PrCuS2 (P21/c): theory against experiment

Volume. Calculations give 19.98 Å³/atom with r²SCAN+rVV10 and 20.31 Å³/atom with r²SCAN. In the lab it is 20.10 Å³/atom (diffraction).